Calculated properties

compound, space group, system, experimental value, functional, remark, highest optical phonon frequency at Γ [1/cm]
Ti₂SiN, "R3̄m, #166", -, -, PET-OMat-S (machine-learned potential), without LO-TO splitting, 587
ordered Na₀.₅Li₀.₅C, "Imm2, #44", (010) in-plane biaxial strain of +1%, -, PBE+D4, doubtful; without LO-TO splitting, 1865
MgCd2SeTe2, Cm, +3% uniaxial strain along [010], -, DFT (PBEsol), without LO-TO splitting, 275
NiAs-type barium oxide, -, "+1% (0001) biaxial strain, out-of-plane dimension fixed", unstrained BaO (Fm-3m): highest zone-centre phonon 146 cm⁻¹ (infrared TO mode), r2SCAN meta-GGA, without LO-TO splitting, 423
SnSi4C5, R3m, -, -, MACE-MPA-0 (machine-learned potential), without LO-TO splitting, 822
CuPt-ordered Ga₀.₅Al₀.₅As, "R3m, #160", uniaxial strain ε = +3% along [0001], -, GFN1-xTB (tight binding), without LO-TO splitting, 316
ZnO (zinc oxide), -, uniaxial strain ε = +1% along [11̄00], "ZnO (P63mc): highest zone-centre phonon 552 cm⁻¹ (the silent B1 mode, at 10 K, by inelastic neutron scattering, on a single crystal)", SevenNet-l3i5 (machine-learned potential), without LO-TO splitting, 509
TaMn₆Al₃As₃, "P6̄m2, #187", -, -, PET-OMat-S (machine-learned potential), without LO-TO splitting, 434
tetragonal zirconium dioxide, -, (001) in-plane biaxial strain of +1.2%, "unstrained ZrO2 (tetragonal, P42/nmc): highest zone-centre phonon 648 cm⁻¹ (powder, Raman spectroscopy)", rigid-ion Morse (force field), doubtful; without LO-TO splitting, 720
MgSnS₃, "P1, #1", -, -, MACE-MPA-0 (machine-learned potential), without LO-TO splitting, 355
Ta4CN2, I4/mmm, -, -, PET-MAD-S 1.6 (machine-learned potential), without LO-TO splitting, 594
YSc₂N₃, "P3̄m1, #164", uniaxial strain ε = -2% along [0001], -, DFT (PBE), without LO-TO splitting, 610
BaH₂GeO₄, "I4̄2d, #122", -, -, SevenNet-l3i5 (machine-learned potential), without LO-TO splitting, 1354
ordered Ge₀.₄Si₀.₆, "C2/m, #12", -, -, PET-OMat-S (machine-learned potential), without LO-TO splitting, 489
HfGeO₄ (hafnium germanate), "P4/mmm, #123", -, -, DFT (PBEsol), without LO-TO splitting, 685
ordered Mo₀.₅W₀.₅O₃, "P4mm, #99", "-2.4% (001) biaxial strain, out-of-plane dimension fixed", -, DFT (PBE), without LO-TO splitting, 1071
TlGaSeTe, "R3m, #160", -, -, DFT-LDA, without LO-TO splitting, 239
ZrTiPd2Sn2, P-4m2, at 4 GPa, -, DFT (PBE), without LO-TO splitting, 226
AgBr, F-43m, +0.5% biaxial strain in the (001) plane, "unstrained AgBr (Fm-3m): highest zone-centre phonon 79 cm⁻¹ (290 K, far-infrared reflection)", DFT (PBE), without LO-TO splitting, 97
TiSiC₂, "P6₃mc, #186", -, -, DFT (PBE), without LO-TO splitting, 782
trigonal tellurium, "P3₁21, #152", 1.5 GPa, Te (P3221) at ambient pressure: highest zone-centre phonon 141 cm⁻¹ (Raman at room temperature), PBE+D3(BJ), without LO-TO splitting, 128
hexagonal cadmium selenide, -, uniaxial strain ε = +1% along [0001], -, PET-OMat-S+D3(BJ) (machine-learned potential), without LO-TO splitting, 184
MgAuAl, "F4̄3m, #216", cell parameters taken from LuAuAl, -, MACE-MPA-0 (machine-learned potential), without LO-TO splitting, 188
Y₂PbSnO₆, "R3̄, #148", -, -, MACE-MPA-0 (machine-learned potential), without LO-TO splitting, 595